Simulation summary

Q: What does HSEsol give for Cs2MoI3Br3 (P-3m1)?
A: The largest spin moment on one atom is 1.782 μB.

Task: estimate the HSE06 result for H8Co3P2O12 (P21/c).
Answer: largest spin moment on one atom 2.715 μB

Q: What does N12 give for CaTiF<sub>5</sub> (No. 15)?
A: The largest spin moment on one atom is 0.889 μB.

Task: estimate the HSE06 result for BaV<sub>2</sub>PbO<sub>6</sub> (No. 123).
Answer: largest spin moment on one atom 1.144 μB

Task: estimate the LDA result for MgVO<sub>3</sub> (No. 63) (+2.4% (100) biaxial strain).
Answer: largest spin moment on one atom 0.979 μB

Q: What does mBEEF give for VSe (No. 63)?
A: The largest spin moment on one atom is 2.541 μB.

Task: estimate the HSE06 result for CuMnGaS<sub>3</sub> (No. 1) (spin spiral, turn angle 90°).
Answer: largest spin moment on one atom 4.410 μB and energy relative to the parallel start -2.423 meV per Mn atom

Task: estimate the PBEsol result for Fr2CuCl5 (P4/mmm) (-1.5% biaxial strain in the (001) plane) (remark: doubtful: the k-mesh, or the interpolation on it, may be too coarse).
Answer: largest spin moment on one atom 0.270 μB

Q: What does HSE06 give for U<sub>3</sub>O<sub>8</sub> (No. 65) (+1.5% (010) biaxial strain)?
A: The largest spin moment on one atom is 0.847 μB, the energy relative to the unstrained cell is 8.504 meV/atom and the mean in-plane stress, positive in tension is 5.840 GPa.

Q: What does HSE06 give for calcium ferrite-type NaTi<sub>2</sub>O<sub>4</sub>?
A: The largest spin moment on one atom is 0.452 μB.

Q: What does PBEsol+U give for C<sub>8</sub>H<sub>28</sub>F<sub>10</sub>N<sub>4</sub>O<sub>2</sub>Ti<sub>2</sub> (No. 14) (under 2.5 GPa pressure) (remark: not the ground state)?
A: The largest spin moment on one atom is 0.866 μB.

Experiment gives Ca2CrSbO6 (P21/c) an ordered moment of 2.564 μB (for Cr, 2 K, neutron powder diffraction).
Q: What does HSE06 give for Ca2CrSbO6 (C2/m) (spins parallel)?
A: The largest spin moment on one atom is 2.829 μB.

Q: What does HSE06+D3(BJ) give for C<sub>8</sub>H<sub>28</sub>F<sub>6</sub>N<sub>2</sub>O<sub>4</sub>V<sub>2</sub> (No. 2) (under 1 GPa pressure)?
A: The largest spin moment on one atom is 1.048 μB.

Task: estimate the r²SCAN result for Sc<sub>4</sub>CoCu<sub>3</sub> (No. 123) (-2.4% (001) biaxial strain) (remark: doubtful).
Answer: largest spin moment on one atom 1.233 μB and energy relative to the unstrained cell 8.231 meV/atom

Q: What does PBEsol give for SrVF<sub>6</sub> (No. 166) (lattice fixed to that of BaVF<sub>6</sub>)?
A: The largest spin moment on one atom is 0.951 μB.

In the lab, unstrained Pb2FeTaO6 (alloy, R3m) shows an ordered moment of 3.08 μB (for Fe, 10 K, neutron powder diffraction).
Q: What does HSE06 give for Pb<sub>2</sub>FeTaO<sub>6</sub> (No. 25) (uniaxially strained by +2% along [001], zero transverse strain) (remark: not the ground state)?
A: The largest spin moment on one atom is 4.210 μB.

Q: What does PBEsol give for SmAgPb (No. 186)?
A: The largest spin moment on one atom is 5.629 μB.

Q: What does r²SCAN give for CsK<sub>2</sub>Cr<sub>3</sub>Te<sub>6</sub> (No. 12) (ferromagnetic configuration)?
A: The largest spin moment on one atom is 3.395 μB.

Q: What does M08-SO give for Mg2HgMnTe4 (P3m1) (remark: not the ground state)?
A: The largest spin moment on one atom is 4.651 μB and the median energy of the optical transitions is 7.117 eV.

Q: What does LDA+U give for Y<sub>2</sub>MnZrS<sub>6</sub> (No. 146) (up-up-down spin configuration)?
A: The largest spin moment on one atom is 4.264 μB and the energy relative to the parallel start is -4.724 meV per Mn atom.

Task: estimate the WC result for FePd2Cu (I4/mmm) (spins up-down-up-down).
Answer: largest spin moment on one atom 3.190 μB and energy relative to the parallel start 139.6 meV per Fe atom

Q: What does PBEsol give for Co<sub>2</sub>Pt<sub>2</sub>NiAl<sub>5</sub> (No. 38) (-1.2% [010] uniaxial strain) (remark: doubtful)?
A: The largest spin moment on one atom is 0.417 μB.

Task: estimate the r2SCAN+rVV10 result for CrNiF<sub>6</sub> (No. 148).
Answer: largest spin moment on one atom 1.823 μB

Task: estimate the PBE result for SrMn2Al9 (P6/mmm).
Answer: largest spin moment on one atom 1.440 μB

Q: What does rev-vdW-DF2 give for NiRe<sub>2</sub>O<sub>8</sub> (No. 147) (spin spiral, turn angle 120°)?
A: The largest spin moment on one atom is 1.577 μB and the energy relative to the parallel start is -0.694 meV per Ni atom.

Q: What does r²SCAN give for ScBi<sub>2</sub>FeO<sub>6</sub> (No. 148) (lattice fixed to that of TiBi<sub>2</sub>FeO<sub>6</sub>)?
A: The largest spin moment on one atom is 4.104 μB.

Q: What does PBEsol give for UCoGa5 (P4/mmm)?
A: The largest spin moment on one atom is 1.532 μB.

In experiments on unstrained Mn3WO6 (Ni3TeO6-type, R3), the ordered moment is 4.2 μB (for Mn, 5 K, neutron powder diffraction).
Q: What does TASK give for Mn<sub>3</sub>WO<sub>6</sub> (No. 148) (-0.5% [11-20] uniaxial strain) (remark: not the ground state)?
A: The largest spin moment on one atom is 4.594 μB.

Q: What does HLE16 give for Sr<sub>2</sub>CoN<sub>2</sub>O<sub>8</sub> (No. 12) (under 2 GPa pressure)?
A: The largest spin moment on one atom is 2.523 μB.

Task: estimate the LDA result for Cu<sub>2</sub>MnSiS<sub>3</sub>Se (No. 8).
Answer: largest spin moment on one atom 4.285 μB

Task: estimate the r²SCAN result for SrCuMn<sub>2</sub>F<sub>8</sub> (No. 65) (lattice fixed to that of SrCuFe<sub>2</sub>F<sub>8</sub>) (remark: doubtful).
Answer: largest spin moment on one atom 4.513 μB

Q: What does HSE06 give for Sr4TiRuO8 (Cmmm)?
A: The largest spin moment on one atom is 1.509 μB.